Computed values

pyrochlore Y2Mn2O7
functional: r2SCAN+U+rVV10
V/N: 11 Å^3/atom
measured: volume 11.03 Å³/atom (diffraction)

YZrSn in P4/nmm
functional: PBEsol
shear modulus G: 34 GPa
Young's modulus E: 90 GPa

LuAP (LuAP), (010)-oriented surface
functional: r2SCAN+rVV10
ionization potential (semilocal DFT): 5.86 eV
EA (semi-local DFT): -0.89 eV

calcium magnesium orthosilicate olivine, F dopant on an O site
functional: the study of a defect in HSE06 (with r2SCAN's lattice and size correction)
defect acceptor ionization energy EA − EV calculated with HSE06: 5.07 eV
distance of the deepest charge transition level from the closer band edge, calculated with HSE06: 1.47 eV
dopant donor level below the CBM (HSE06): 1.47 eV

(11-21)-oriented hexagonal SmPtCd surface in P-62m, no. 189
functional: r2SCAN
surface energy σ: 1.1 J/m²

(110)-oriented chalcopyrite lithium indium telluride surface
functional: r2SCAN+rVV10
ionization energy: 5.8 eV

rhombohedral Hf3ZrB2 in R-3m, no. 166, spin polarisation off
functional: r2SCAN
E_f: -0.4 eV/atom

tetragonal HgBeS2 in I-42d, no. 122
functional: r2SCAN+rVV10
shear modulus G: 34 GPa
Young's modulus E: 90 GPa

Ca3SnSe4 in P4/mmm
functional: a search for surface states (r2SCAN+rVV10)
remark: may differ on a face or cut of like energy
computed intrusion of empty surface bands into the bulk gap: 0.00 eV
computed extent of occupied surface states into the band gap: 0.28 eV
computed total extent of surface states into the band gap: 0.28 eV

Magnéli phase tetravanadium heptoxide
functional: r2SCAN+U+rVV10
E_f: -2.5 eV/atom
measured: formation enthalpy -631 kcal/mol (298 K)

NdPt4Hg in F-43m, (111) surface
functional: RPA, on RPBE's structures
hydrogen adsorption energy in the random phase approximation: -0.61 eV
RPA adsorption energy of CO: -1.68 eV
atomic hydrogen adsorption energy minus CO adsorption energy within the random-phase approximation (RPA): 1.08 eV

(011)-oriented orthorhombic TiNb4Mo3 surface in Pmmm, no. 47
functional: r2SCAN
surface energy σ: 2.7 J/m²